DFT results

| Formula | Symmetry | System | Method | Remark | Result | lab value |
|---|---|---|---|---|---|---|
| gamma-nitrogen (N) | - | - | HSE06+D3 | - | lattice parameter c 5.307 angstrom; theoretical density 1.106 g/cm3; mean nearest-neighbor separation 1.102 angstrom | N2 (solid): density = 1.026 g/cm³ (solid nitrogen, cryogenic) |
| LiLa₂CuO₂S₂ | P4̄m2, #115 | (100) plane strained biaxially by -1.6% | r2SCAN | - | lattice parameter c 8.424 angstrom; theoretical density 5.519 g/cm3; mean nearest-neighbor separation 2.357 angstrom; shortest O–X distance (X in the first shell) 2.339 angstrom; longest O bond length in the first coordination shell 2.369 angstrom; strain component in the direction normal to (100) 0.903 % | - |
| C40 VSi₂ | - | uniaxially strained by +2.4% along [112̄0] | r2SCAN | - | lattice parameter c 6.301 angstrom; theoretical density 4.661 g/cm3; mean nearest-neighbor separation 2.471 angstrom; shortest Si–X distance (X in the first shell) 2.458 angstrom; longest Si bond length in the first coordination shell 2.702 angstrom; ⟨ε⊥⟩ -0.283 % | unstrained VSi2 (hexagonal, P6222): c = 6.373 Å, density = 4.7 g/cm³ |
| Ga₃Al₂N₄P | R3m, #160 | (101̄0) plane strained biaxially by +1% | r2SCAN | - | lattice parameter c 41.15 angstrom; theoretical density 4.593 g/cm3; mean nearest-neighbor separation 1.966 angstrom; shortest N–X distance (X in the first shell) 1.904 angstrom; longest N bond length in the first coordination shell 1.996 angstrom; strain component in the direction normal to (101̄0) -0.675 % | - |
| infinite-layer LaNiO₂ | - | (100) plane strained biaxially by -3% | PBEsol | - | lattice parameter c 3.255 angstrom; theoretical density 7.843 g/cm3; mean nearest-neighbor separation 2.059 angstrom; shortest O–X distance (X in the first shell) 1.883 angstrom; longest O bond length in the first coordination shell 1.983 angstrom; strain component in the direction normal to (100) 2.160 % | unstrained LaNiO2 (infinite-layer tetragonal, P4/mmm): a = 3.958, c = 3.363 Å (300 K, powder XRD) |
| LaRh2Si2N | I4/mmm | +4.5% biaxial strain in the (100) plane | r2SCAN | - | lattice parameter c 12.26 angstrom; theoretical density 6.952 g/cm3; mean nearest-neighbor separation 2.150 angstrom; shortest La–X distance (X in the first shell) 2.850 angstrom; longest La bond length in the first coordination shell 2.850 angstrom; strain component in the direction normal to (100) -4.565 % | - |
| KAgZrF₆ | P312, #149 | under 10 GPa pressure | r2SCAN | doubtful: two programs disagree under PBEsol | lattice parameter c 4.113 angstrom | - |
| Hf₂Ge | I4/mcm, #140 | uniaxially strained by +3% along [100] | r2SCAN | - | lattice parameter c 5.248 angstrom; theoretical density 12.18 g/cm3; mean nearest-neighbor separation 2.763 angstrom; shortest Hf–X distance (X in the first shell) 2.832 angstrom; longest Hf bond length in the first coordination shell 3.631 angstrom; ⟨ε⊥⟩ -0.640 % | unstrained Hf2Ge (I4/mcm): c = 5.296 Å (polycrystal, powder X-ray diffraction) |
| Au3Ag3Al2 | P-62m | - | r2SCAN | doubtful: two programs disagree under PBEsol | lattice parameter c 2.892 angstrom | - |
| Na₂SiSeO₆ | R3, #146 | (112̄0) plane strained biaxially by +2.25% | r2SCAN | - | lattice parameter c 16.18 angstrom; theoretical density 3.802 g/cm3; mean nearest-neighbor separation 1.887 angstrom; shortest Si–X distance (X in the first shell) 1.775 angstrom; longest Si bond length in the first coordination shell 1.825 angstrom; strain component in the direction normal to (112̄0) -1.014 % | - |
| Hg3SeTe2 | I-4m2 | -2.25% uniaxial strain along [100] | r2SCAN | - | lattice parameter c 19.49 angstrom; theoretical density 7.789 g/cm3; mean nearest-neighbor separation 2.766 angstrom; shortest Te–X distance (X in the first shell) 2.824 angstrom; longest Te bond length in the first coordination shell 2.828 angstrom; ⟨ε⊥⟩ 0.810 % | - |
| MgCdZn₂S₄ | R3m, #160 | uniaxially strained by -1.2% along [112̄0] | r2SCAN | - | lattice parameter c 38.96 angstrom; theoretical density 3.794 g/cm3; mean nearest-neighbor separation 2.372 angstrom; shortest Cd–X distance (X in the first shell) 2.489 angstrom; longest Cd bond length in the first coordination shell 2.534 angstrom; ⟨ε⊥⟩ 0.376 % | - |
| stannite Cu₂CdGeSe₄ | - | uniaxially strained by +1.6% along [100] | r2SCAN | - | lattice parameter c 11.01 angstrom; theoretical density 5.628 g/cm3; mean nearest-neighbor separation 2.442 angstrom; shortest Se–X distance (X in the first shell) 2.408 angstrom; longest Se bond length in the first coordination shell 2.668 angstrom; ⟨ε⊥⟩ -0.626 % | unstrained Cu2CdGeSe4 (α, stannite type, I-42m): a = 5.748, c = 11.053 Å, density = 5.45 g/cm³ |
| Fe₄Ir | I4/m, #87 | uniaxially strained by +2% along [110] | r2SCAN | - | lattice parameter c 2.886 angstrom; theoretical density 11.01 g/cm3; mean nearest-neighbor separation 2.511 angstrom; shortest Fe–X distance (X in the first shell) 2.500 angstrom; longest Fe bond length in the first coordination shell 3.040 angstrom; ⟨ε⊥⟩ -0.673 % | - |
| NaNS₃ | R3̄c, #167 | - | PBEsol | doubtful | lattice parameter c 13.86 angstrom | - |
| ScGaN₂ | R3̄m, #166 | uniaxially strained by +0.8% along [112̄0] | r2SCAN | - | lattice parameter c 14.86 angstrom; theoretical density 5.655 g/cm3; mean nearest-neighbor separation 2.153 angstrom; shortest Ga–X distance (X in the first shell) 2.134 angstrom; longest Ga bond length in the first coordination shell 2.171 angstrom; ⟨ε⊥⟩ -0.220 % | - |
| GeBi₄Te₇ | P3̄m1, #164 | uniaxially strained by -0.8% along [112̄0] | r2SCAN+rVV10 | - | lattice parameter c 24.49 angstrom; theoretical density 7.470 g/cm3; mean nearest-neighbor separation 3.053 angstrom; shortest Te–X distance (X in the first shell) 2.998 angstrom; longest Te bond length in the first coordination shell 3.263 angstrom; ⟨ε⊥⟩ 0.255 % | unstrained GeBi4Te7 (P-3m1): a = 4.356, c = 23.928 Å (powder X-ray diffraction); unstrained GeBi4Te7 (hexagonal, P-3m1): density = 7.61 g/cm³ |
| T′-La2CuO4 | I4/mmm | -2.25% biaxial strain in the (100) plane | r2SCAN | - | lattice parameter c 12.34 angstrom; theoretical density 6.861 g/cm3; mean nearest-neighbor separation 2.191 angstrom; shortest La–X distance (X in the first shell) 2.349 angstrom; longest La bond length in the first coordination shell 2.370 angstrom; strain component in the direction normal to (100) 2.119 % | unstrained La2CuO4 (Cmce): density = 7.03 g/cm³ (single crystal, annealed in N2); unstrained La2CuO4 (K2NiF4 type, I4/mmm): a = 3.79, c = 13.19 Å (oxygen excess delta, non-superconducting) |
| GaAlN2 | R-3m | +2.4% uniaxial strain along [11-20] | r2SCAN | - | lattice parameter c 14.30 angstrom; theoretical density 5.780 g/cm3; mean nearest-neighbor separation 2.028 angstrom; shortest N–X distance (X in the first shell) 2.014 angstrom; longest N bond length in the first coordination shell 2.126 angstrom; ⟨ε⊥⟩ -0.423 % | - |
| HgBi₂ | P3̄m1, #164 | - | r2SCAN | doubtful | lattice parameter c 5.729 angstrom | - |
| MgSrNF | R3m, #160 | - | HSE06 | doubtful: two programs disagree under PBEsol | lattice parameter c 20.75 angstrom | - |
| Fe₂AlSi | P4/mmm, #123 | (100) plane strained biaxially by -1.2% | r2SCAN | - | lattice parameter c 5.518 angstrom; theoretical density 6.526 g/cm3; mean nearest-neighbor separation 2.375 angstrom; shortest Al–X distance (X in the first shell) 2.446 angstrom; longest Al bond length in the first coordination shell 2.803 angstrom; strain component in the direction normal to (100) 0.959 % | - |
| epsilon-TiO | - | (101̄0) plane strained biaxially by -1.6% | r2SCAN | - | lattice parameter c 2.822 angstrom; theoretical density 5.279 g/cm3; mean nearest-neighbor separation 1.995 angstrom; shortest Ti–X distance (X in the first shell) 1.949 angstrom; longest Ti bond length in the first coordination shell 2.087 angstrom; strain component in the direction normal to (101̄0) 1.136 % | unstrained TiO (P-62m): a = 4.994, c = 2.877 Å (single crystal, X-ray diffraction); unstrained TiO (cubic, Fm-3m): density = 4.93 g/cm³ |
| MnPbO₃ | R3̄, #148 | - | r2SCAN | doubtful: two programs disagree under PBEsol | lattice parameter c 21.91 angstrom | - |
| BeCd₃S₂Se₂ | R3m, #160 | (101̄0) plane strained biaxially by -0.5% | r2SCAN | - | lattice parameter c 40.29 angstrom; theoretical density 4.912 g/cm3; mean nearest-neighbor separation 2.411 angstrom; shortest Cd–X distance (X in the first shell) 2.510 angstrom; longest Cd bond length in the first coordination shell 2.620 angstrom; strain component in the direction normal to (101̄0) 0.572 % | - |
| Rh₄Bi₄Se₃S | R3, #146 | uniaxially strained by -0.8% along [112̄0] | r2SCAN | - | lattice parameter c 11.00 angstrom; theoretical density 10.10 g/cm3; mean nearest-neighbor separation 2.571 angstrom; shortest Se–X distance (X in the first shell) 2.533 angstrom; longest Se bond length in the first coordination shell 2.743 angstrom; ⟨ε⊥⟩ 0.218 % | - |
| In₄GeS₃ | I4/mmm, #139 | uniaxially strained by +2% along [100] | r2SCAN | - | lattice parameter c 11.16 angstrom; theoretical density 5.838 g/cm3; mean nearest-neighbor separation 2.780 angstrom; shortest Ge–X distance (X in the first shell) 2.770 angstrom; longest Ge bond length in the first coordination shell 2.866 angstrom; ⟨ε⊥⟩ -0.528 % | - |
| Na₂SnGeCl₆ | R3, #146 | - | PBEsol | doubtful | lattice parameter c 18.71 angstrom | - |
| ThCdNAs | R3̄m, #166 | uniaxially strained by +1.5% along [112̄0] | HSE06 | - | lattice parameter c 32.83 angstrom; theoretical density 8.586 g/cm3; mean nearest-neighbor separation 2.442 angstrom; shortest Th–X distance (X in the first shell) 2.270 angstrom; longest Th bond length in the first coordination shell 2.494 angstrom; ⟨ε⊥⟩ -0.427 % | - |
| TaSe₂ | R3̄m, #166 | uniaxially strained by -2.25% along [112̄0] | r2SCAN+D3(BJ) | - | lattice parameter c 19.30 angstrom; theoretical density 8.504 g/cm3; mean nearest-neighbor separation 2.581 angstrom; shortest Se–X distance (X in the first shell) 2.581 angstrom; longest Se bond length in the first coordination shell 2.592 angstrom; ⟨ε⊥⟩ 0.393 % | unstrained TaSe2 (3R, R-3m): a = 3.428, c = 19.1 Å (phase reported at Ta excess x 0.03-0.25); unstrained TaSe2 (CdCl2 type, R-3m): density = 8.593 g/cm³ (powder, X-ray density) |
| LiRh | P6̄m2, #187 | - | r2SCAN | doubtful: two programs disagree under PBEsol | lattice parameter c 4.321 angstrom | a = 2.649, c = 4.357 Å (WC type) |
| Li₂CdSnBr₆ | R3, #146 | (101̄0) plane strained biaxially by +0.75% | HSE06 | - | lattice parameter c 19.50 angstrom; theoretical density 4.275 g/cm3; mean nearest-neighbor separation 2.739 angstrom; shortest Cd–X distance (X in the first shell) 2.765 angstrom; longest Cd bond length in the first coordination shell 2.854 angstrom; strain component in the direction normal to (101̄0) -0.700 % | - |